When BaGa4Se7 [Pc, No. 7] is calculated with vdW-DF-cx, the cell volume per atom is 26 A^3/atom. Measurements on BaGa4Se7 (Pc) find a volume of 26.01 Å³/atom (93 K, diffraction).

We ran r2SCANh on NaCl-type KBr (remark: of the electrons alone, at long wavelengths) and found that its refr. index is 1.55 and its double refraction is 0.000. In experiments on KBr (Fm-3m), the refractive index is 1.54 (at 1550 nm).

When Pb3(B3O7)(NO3) [Pnma, No. 62] is calculated with r2SCAN+D4, the unit-cell edge length a is 10.317 angstrom, the unit cell dimension b is 7.951 angstrom and the c-axis length is 11.115 angstrom. Experimentally, it has a = 10.348, b = 7.891, c = 11.212 Å (293 K, diffraction, on the paper's own axes).

When hcp Cd [P63/mmc, No. 194] is calculated with OFR2, the unit-cell edge length a is 2.934 angstrom and the c-axis length is 5.713 angstrom. Experiment gives it a = 2.98, c = 5.63 Å (hcp, 298 K).

When B19 TiPd is calculated with PBE, the ΔHf is -0.5 eV atom⁻¹.

We ran HSE06 on rhombohedral Sm and found that its cell volume per atom is 35 A^3/atom. Measurements on it find a volume of 33.12 Å³/atom (diffraction).

We ran r2SCAN+D3 on SbSeI [Pnma, No. 62] (remark: the highest polar mode's) and found that its νTO(Γ) is 220 cm⁻¹.

We ran PBEsol on sulvanite Cu3NbSe4 [P-43m, No. 215] and found that its unit-cell edge length a is 5.590 angstrom. Measurements on it find a = 5.654 Å (powder).

We ran r2SCANh on NaYbS2 [R-3m, No. 166] and found that its cell volume per atom is 22 A^3/atom. When NaYbS2 (R-3m) is measured, the volume is 21.68 Å³/atom (293 K, diffraction).

When inverse spinel MgFe2O4 [Imma, No. 74] is calculated with rVV10 (remark: without LO-TO splitting), the top zone-centre optical mode is 607 cm⁻¹.

When ZnCr2Se4 [Fd-3m] is calculated with r2SCAN+D3 (remark: D3 may have made this false), the unit-cell edge length a is 10.468 angstrom. In the lab, it shows a = 10.471 Å (spinel, 4.4 K, neutron powder diffraction).

We ran vdW-DF-cx on Be3Al2Si6O18 [P6/mcc, No. 192] and found that its bulk elastic modulus is 173 GPa. In the lab, it shows a bulk modulus of 181 GPa (beryl, single crystal, 298 K, adiabatic).